How well do first-principles methods describe C9H10N4O (P-1)?

Volume. Calculations give 9.33 Å³/atom with r2SCAN+rVV10. Measurements give 10.15 Å³/atom (293 K, diffraction).